Simulation summary

Ca(H2SO4)(SO4)·H2O (space group P-1, triclinic) / evGW0 / calculated bandgap: 10.1 eV
Li2FeAgAs2 (space group P-4m2, tetragonal) / hybrid DFT (HSE06) / calculated bandgap: 0.2 eV
Tl2Hg3Se3S (space group P-1) / hybrid DFT (HSE06) / calculated bandgap: 1.9 eV
Tl2Hg3S4 (space group Ibam) / hybrid DFT (HSE06) / calculated bandgap: 1.5 eV; vs experimental value: Tl2Hg3S4 (C2/c): optical gap 2.05 eV (at an unstated temperature)
SbXeF9 (space group P1, triclinic) / DFT (r2SCAN) / calculated bandgap: 3.2 eV
SrTaO2N (space group Cc, monoclinic) / hybrid DFT (HSE06) / calculated bandgap: 2.4 eV; vs experimental value: SrTaO2N (perovskite, I4/mcm): optical gap 2.1 eV (powder, from absorption onset wavelength, diffuse reflectance)
Pr2(O2)3 (space group R-3c) / hybrid DFT (HSE06) (remark: 4f levels left out) / calculated bandgap: 5.7 eV
Ag2ScAlO4 (space group C2/c, monoclinic) / DFT (PBE) / calculated bandgap: 1.7 eV
Sr(PF6)2 (space group P-4m2, tetragonal) / hybrid DFT (HSE06) / calculated bandgap: 10.2 eV
NaZnBO3 (space group C2/c, monoclinic) / hybrid DFT (HSE06) / calculated bandgap: 4.8 eV
MnRhH3 (space group R-3c, rhombohedral) / DFT (r2SCAN) / calculated bandgap: 0.0 eV
BaAu2O2 (space group I41/amd) / r2SCAN+rVV10 / calculated bandgap: 1.9 eV
ordered ThI0.5Cl3.5 (space group C2, monoclinic) / hybrid DFT (HSE06) / calculated bandgap: 4.0 eV
Li2BeF4 (space group I-42m, tetragonal) / HSEsol / calculated bandgap: 10.2 eV
VI2 (space group Fd-3m) / hybrid DFT (HSE06) / calculated bandgap: 3.7 eV
LiMg4B3N6 (space group Im-3m, cubic) / hybrid DFT (HSE06) / calculated bandgap: 2.4 eV